Calculated properties

crystal, space group, case, functional, remark, result, lab value
PbTa4C4Sn, P3m1, on the lattice of GeTa4C4Sn, PBEsol, -, DOS within ~0.2 eV of E_F 0.218 states/eV per atom, -
ThTc2Si2, I4/mmm, -, r²SCAN, "doubtful: the k-mesh, or the interpolation on it, may be too coarse; without LO-TO splitting", highest phonon wavenumber at q = 0 (without LO–TO splitting) 389 cm⁻¹, -
Ge5C7, Cm, -, PBEsol, -, ΔE_f 0.80 eV/atom, -
Pb2TiSnO6, Pmm2, -, PBE, -, cell length a 4.034 Å; lattice parameter b 8.003 Å; c 4.277 Å; ρ 8.141 g/cc; mean distance to the closest neighbouring atom 2.065 Å; minimum distance from Sn to its nearest neighbors 2.030 Å, -
SnZrGe2O8, Pmm2, -, PBEsol, -, electron effective mass 0.23 mₑ, -
TaNbN2, P-6, -, PBEsol, -, ΔE_f -1.37 eV/atom, -
Ni, Fm-3m, -, PBE, -, volume per atom 10.9 Å³ per atom, volume 10.94 Å³/atom (diffraction)
HfZrO4, R-3m, at 3 GPa, PBEsol, -, hole effective mass (harmonic mean over directions) 0.702 mₑ, -